Task: estimate the r2SCAN0 result for NaAgCd2In2S6 [Pm].
Answer: calculated Eg 2.33 eV

Q: What does HSE06 give for the (100) surface plane of VRu4Ge3 [I4/mmm] (6.3 Å film)?
A: The calculated Eg is 0.00 eV.

Q: What does PBEsol+SOC give for the (11-20) surface of CoCu [R-3m] (5.0 Å film)?
A: The calculated Eg is 0.00 eV.

Task: estimate the HSE12s result for Hf2Ta3VC6 [C2/m].
Answer: calculated Eg 0.00 eV

Task: estimate the HSEsol result for the (001) surface of Co2PtNi2 [C2/m] (4.0 Å film).
Answer: calculated Eg 0.00 eV

Q: What does LDA give for Ta3Cu2 [Fmmm]?
A: The calculated Eg is 0.00 eV.

Q: What does HSE06 give for post-perovskite CaRhO3?
A: The calculated Eg is 0.00 eV.

Task: estimate the HSE06 result for the (11-20) surface plane of CsMoTeO6 [P312] (10.7 Å film) (remark: doubtful: the cells may differ in a second way, such as a distortion that only some of them made, so their differences needn't come from the stated change).
Answer: calculated Eg 3.82 eV

Q: What does HSE06 give for the (110) surface of MnFe4PtNi4 [P4mm] (3.6 Å film)?
A: The calculated Eg is 0.00 eV.

Q: What does HSE06 give for Sr2Pd3 [Cmce]?
A: The calculated Eg is 0.00 eV.

Q: What does OFR2 give for Ti3FeRh2 [P4/mmm]?
A: The calculated Eg is 0.00 eV.

Task: estimate the LDA result for the (010) surface plane of Y3Sn7 [Cmmm] (13.1 Å film).
Answer: calculated Eg 0.00 eV

Q: What does r2SCAN+SOC give for the (100) surface plane of TaNb2Ge2 [P4/mbm] (3.4 Å film)?
A: The calculated Eg is 0.00 eV.

Task: estimate the PBEsol+D3(BJ) result for CaMg3F8 [Immm].
Answer: calculated Eg 6.65 eV

Q: What does BEEF-vdW give for the (010) surface plane of Mg2Pt3Pd8 [P-1] (17.7 Å film)?
A: The calculated Eg is 0.00 eV.

Q: What does r2SCAN give for the (100) surface plane of Hf2CrSi2 [P4/mbm] (12.8 Å film)?
A: The calculated Eg is 0.00 eV.

Task: estimate the PBEsol+DMFT result for the (10-10) surface plane of MoCo5 [P-62m] (3.8 Å film).
Answer: calculated Eg 0.00 eV

Task: estimate the LDA result for the (110) surface plane of MgTi2Mo [P4/mmm] (11.4 Å film).
Answer: calculated Eg 0.00 eV

Task: estimate the HSE06 result for SrCaRhAgN [Pmmm].
Answer: calculated Eg 0.00 eV

Task: estimate the PBEsol result for the (001) surface plane of CoAl12 [Im-3] (3.7 Å film).
Answer: calculated Eg 0.00 eV

Task: estimate the HISS result for K2Pd3Se4 [Fmmm].
Answer: calculated Eg 1.72 eV

Q: What does r2SCAN give for In5P4Sb [Cm]?
A: The calculated Eg is 0.43 eV.

Q: What does r2SCAN give for the (110) surface of Zn3Al [P4/mmm] (7.8 Å film)?
A: The calculated Eg is 0.00 eV.

Q: What does HSE12s give for the (110) surface of Ag3Cu7 [P4/mmm] (4.0 Å film)?
A: The calculated Eg is 0.00 eV.

Q: What does HSE06 give for SrSe [P63/mmc]?
A: The calculated Eg is 2.67 eV.
As measured, SrSe (Fm-3m) has a band gap of 3.81 eV (single crystal, optical spectra).

Task: estimate the PBEsol+DMFT result for a (0001)-oriented slab of Mn2Bi3 (about 9 Å thick, with Re for the outermost Mn).
Answer: calculated Eg 0.00 eV

Task: estimate the HSE12 result for the (11-20) surface plane of CaYRh4Sn2 [P-6m2] (11.1 Å film).
Answer: calculated Eg 0.00 eV

Q: What does PBEsol give for Li3Nb2VCo3Al3 [Cc] (remark: doubtful: the gap is so narrow that the bands may be crossed or inverted)?
A: The calculated Eg is 0.02 eV.

Task: estimate the HSE06 result for the (10-10) surface plane of RbTlI2 [R-3m] (4.3 Å film).
Answer: calculated Eg 2.62 eV

Task: estimate the HSEsol result for the (11-20) surface of Ga2AlB2As5 [R3m] (7.5 Å film).
Answer: calculated Eg 1.43 eV

Task: estimate the HSE06 result for the (10-11) surface plane of YAlSi2 [P-3m1] (13.5 Å film).
Answer: calculated Eg 0.00 eV

Task: estimate the HSE06 result for the (100) surface plane of Rh2O3 [Pbcn] (10.8 Å film).
Answer: calculated Eg 2.15 eV
In the lab, bulk Rh2O3 (corundum, R-3c) shows an optical gap of 1.22 eV (298 K, indirect, reflectance).